DFT results

NaYbSe2 (R-3m) by DFT-PBE (remark: 4f levels left out) → directionally averaged hole effective mass (harmonic mean) 0.394 mₑ
bismuth ruthenium oxide (BiRuO₃) (R3c) by DFT-PBEsol (remark: without LO-TO splitting) → maximum zone-center phonon frequency (no LO-TO splitting) 565 cm⁻¹
FeCo9 (P-6m2), at 3 GPa by MACE-MPA-0 (machine-learned potential) → mean atomic volume 10.9 Å3/atom
quartz (silicon(IV) oxide) (P3₂21), at p = 1.5 GPa by DFT (LDA) (remark: doubtful) → directionally averaged hole effective mass (harmonic mean) 3.124 mₑ
zinc-blende ZnSe (F4̄3m) by hybrid DFT (HSE06) → calculated E_g^dir 2.104 eV; vs experiment: band gap 2.7 eV (zincblende, 298 K)
Mg₃ZnGe₂O₈ (R3̄m) by MACE-MPA-0 (machine-learned potential) → Hill-averaged shear modulus G_H 84.70 GPa, Young's modulus (Voigt–Reuss–Hill average) 215.5 GPa, C11 278.5 GPa, C12 103.6 GPa, C13 91.98 GPa, C33 288.0 GPa
cadmium zinc oxide (CdZn₃O₄) (Cm), at p = 8 GPa by DFT (r2SCAN) → electron band mass 0.15 mₑ
W5S6Se4 (Cm), -1.6% biaxial strain in the (001) plane by r²SCAN+D3(BJ) → calculated band gap 1.09 eV
potassium copper tungsten nitride (KCuWN₂) (P4̄m2) by PET-OMat-S (machine-learned potential) → mean atomic volume 17.0 Å3/atom
titanium tantalum silicide (TiTaSi₄) (F222) by DFT-PBEsol → ΔE_f -0.63 eV atom⁻¹
Cd₃HgSTe₃ (Imm2) by DFT-PBEsol → calculated band gap 0.17 eV
BC₂N (Pmm2) by AM05 → mean atomic volume 5.8 Å3/atom
2H-LiNbS₂ (P6₃/mmc), -2.4% [112̄0] uniaxial strain by CHGNet 0.3.0 (machine-learned potential) (remark: without LO-TO splitting) → maximum zone-center phonon frequency (no LO-TO splitting) 319 cm⁻¹
alpha-BIBO by LAK → mean atomic volume 11.4 Å3/atom; vs experiment: volume 11.13 Å³/atom (diffraction)
Mg2ZnO3 (I4/mmm), -1.6% biaxial strain in the (001) plane by DFT-PBEsol → mean atomic volume 9.3 Å3/atom
GeSb2Te4 (R-3m), +1% biaxial strain in the (10-10) plane by DFT-PBE (remark: doubtful) → N(E) within ~0.2 eV of E_F 0.285 states/eV per atom
γ-TiH (P42/mmc), +1.5% biaxial strain in the (001) plane by DFT-PBEsol → mean atomic volume 9.8 Å3/atom
lead hafnium nitride (PbHfN₂) (P4/nmm), at the lattice parameters of PbTiN₂ by DFT-PBEsol → directionally averaged hole effective mass (harmonic mean) 0.222 mₑ
zinc monoxide (P4/nmm) by PBE+D3(BJ) → mean atomic volume 13.4 Å3/atom; vs experiment: ZnO (P63mc): volume 11.90 Å³/atom (293 K, diffraction)
2H-WS2 (P63/mmc), at 0.5 GPa by rev-vdW-DF2 → calculated E_g^dir 1.811 eV; vs experiment: WS2 (P63/mmc) at ambient pressure: smallest direct gap 1.98 eV (300 K, A exciton transition energy, exciton binding not added)
Ti₄SSeTe₆, isolated sheet by DFT-PBE → WF 4.87 eV
InBSF₄ (F4̄3m) by DFT-PBEsol → lattice parameter a 7.041 angstrom, density 4.447 g/cm3, mean nearest-neighbor separation 1.839 angstrom
A15 V₃Sn by LDA (VWN) → N(E) within ~0.2 eV of E_F 1.513 states/eV per atom
Sn₂SSe, isolated sheet by DFT-PBEsol → electron affinity 3.37 eV